Calculated properties

Q: What does r²SCAN give for CaS₂O₆ in R3̄?
A: The theoretical band-gap energy is 6.03 eV.

Task: estimate the r²SCAN result for Fe₄Ni₅S₈ in F4̄3m.
Answer: theoretical density 4.82 g/cm³, energy relative to the most stable decomposition products 19 meV atom⁻¹, energy of cohesion 4.34 eV per atom and density of states at the Fermi level 0.33 per eV per atom
Experiment gives Fe4Ni5S8 (pentlandite, Fm-3m) a density of 5.069 g/cm³ (X-ray density).

Q: What does HSE06 give for potassium chromite in I4̄2d?
A: The theoretical band-gap energy is 1.41 eV.

Q: What does HSE06 give for PbCdPo₂ in P4̄2₁m?
A: The theoretical minimum vertical gap between the valence and conduction bands is 0.33 eV.

Task: estimate the r²SCAN result for Pb₃Sr in R3̄m.
Answer: heat of formation -0.42 eV per atom

Task: estimate the r²SCAN+U result for Fe₈Si₃O₁₆ in Pm.
Answer: average volume per atom 10.3 Å³/atom

Task: estimate the r²SCAN result for ordered Hg₀.₅Cd₀.₅O in Cm.
Answer: average volume per atom 15.9 Å³/atom
As measured, Hg0.5Cd0.5O (C2/m) has a volume of 15.04 Å³/atom (diffraction).

Q: What does BEEF-vdW give for BaLiBr₃ in P2₁?
A: The heat of formation is -2.01 eV per atom.

Q: What does r²SCAN+U give for FeNa₂O₃ in Fddd?
A: The average volume per atom is 10.7 Å³/atom.

Q: What does GGA-PBE give for Sr2AlTaO6 in I4/m?
A: The average volume per atom is 12.1 Å³/atom.

Task: estimate the r²SCAN result for strontium orthosilicate in P3̄m1.
Answer: ε_∞ (r2SCAN) 3.06

Q: What does HSE06 give for AgMn₂Li₄As₃ in Imm2?
A: The heat of formation is -0.63 eV per atom.

Q: What does r²SCANh give for LiNa₂Sb in P6₃/mmc?
A: The heat of formation is -0.66 eV per atom.

Q: What does r²SCAN+D4 give for SbAsClF₇ in P1̄?
A: The average volume per atom is 17.1 Å³/atom.

Q: What does HSE06 give for AgAl3Te5 in P21?
A: The theoretical minimum vertical gap between the valence and conduction bands is 2.21 eV.

Task: estimate the r²SCAN result for Al2Cr2S5 in R-3m.
Answer: max. atomic moment 3.42 μB, μ_0M 0.00 T, abs(P(E_F)) 0.0 % and E(lowest non-FM order) − E(FM) -46 meV per magnetic atom